First-principles data

rhombohedral Li3Mg4In (space group #166) / RPBE / adsorption energy of atomic hydrogen at the GGA-RPBE level -0.325 eV / CO adsorption energy (RPBE) -0.28 eV / RPBE adsorption energy of H relative to that of CO -0.05 eV
triclinic CsSbSe2 (space group #2) / r2SCAN / high-frequency dielectric constant ε∞ (r2SCAN) 5.78
monoclinic Sc2Zr (space group #12) / r²SCAN+rVV10 / mean atomic volume 24.0 A^3/atom
petedunnite (CaZnSi2O6) / a hybrid's calculation of manganese's light (HSE06 ΔSCF on r²SCAN+U's structure, scaled to measurement) / emission energy Eem of Mn²⁺ 1.819 eV
hexagonal PrNiSb (space group #194) / r2SCAN (remark: 4f levels left out) / calculated energy gap 0.00 eV
InBF4 (space group Pnma) / r²SCAN+rVV10 / shear modulus G 5 GPa / E 15 GPa
orthorhombic Sc2Pt3Si5(101) (space group #72) / r2SCAN (remark: on (101), next to Pt) / energy barrier for dissociating gaseous CH4 on the surface (r²SCAN) 1.241 eV / r2SCAN CH4* dissociation barrier 1.38 eV / r2SCAN transition-state energy for CH4 dissociation 1.24 eV
cubic Ta2CrRe (space group #225), ISPIN = 1 / r2SCAN / mass density 16.07 g cm⁻³ / cohesive energy Ec 6.97 eV atom⁻¹ / N(EF) 0.534 per eV per atom
monoclinic Ba2CuAlF9 (space group #4) / r²SCAN+U / mass density 4.90 g cm⁻³ / energy above the convex hull of competing phases 16 meV/atom
cubic MgTi3 (space group #221) / r2SCAN / E_f 0.17 eV atom⁻¹
orthorhombic MgZr8(130) (space group #63) / PBEsol / surface energy per unit area 1.66 J/m2
tetragonal Ti8N5 (space group #115) / RPBE / adsorption energy of atomic hydrogen at the GGA-RPBE level -0.649 eV